First-principles data

PbSnCSe (P3m1, #156), on the lattice of PbSnCS; rev-vdW-DF2; calculated electronic band gap 0.00 eV
yttrium oxyiodide (P4/nmm, #129); HSE06@PBE; calculated electronic band gap 4.45 eV
ZrVMn (Imma, #74); r2SCAN+rVV10; calculated electronic band gap 0.00 eV
ordered Ge0.25Si0.75 (C2/m, #12), at 2 GPa; HSE06@PBE; calculated electronic band gap 1.03 eV
CdInAlO4 (Imma, #74); HSE06@PBE; calculated electronic band gap 2.83 eV
Sr2ZrSnO6 (P4/m), +1% biaxial strain in the (110) plane, other dimensions held; HSE06@PBE; calculated electronic band gap 4.99 eV
InBN2 (Pmm2); rev-vdW-DF2; calculated electronic band gap 0.17 eV
Si3P4 (P31c, #159); r2SCAN+D3(BJ); calculated electronic band gap 0.99 eV
ordered Hf0.5Ti0.5S2 (Cmmm, #65), +4.5% biaxial strain in the (001) plane; GGA-PBE; calculated electronic band gap 0.00 eV
CoAsO3 (R3c, #161), +2% biaxial strain in the (0001) plane; RPBE (remark: doubtful: the gap is so narrow that the bands may be crossed or inverted); calculated electronic band gap 0.11 eV
ordered Zr0.25Ti0.75O2 (P1, #1); HSE06 hybrid DFT; calculated electronic band gap 3.81 eV
NiAgPt2 (P4/mmm); DFT-LDA; calculated electronic band gap 0.00 eV
BaCdMoWO8 (I-4, #82); HSE06 hybrid DFT; calculated electronic band gap 4.18 eV
trinickel aluminide (Fm-3m, #225), on the lattice of Ni3Sn; LAK; calculated electronic band gap 0.00 eV [observed: unstrained Ni3Al (phase not stated): band gap = 0 eV (metallic, no gap)]
PbNi2O3 (Cmmm, #65), at 6 GPa; TPSS; calculated electronic band gap 0.00 eV
Zn3In2S6 (P3m1, #156); HSE06 hybrid DFT; calculated electronic band gap 0.84 eV [observed: band gap = 2.8 eV (optical absorption)]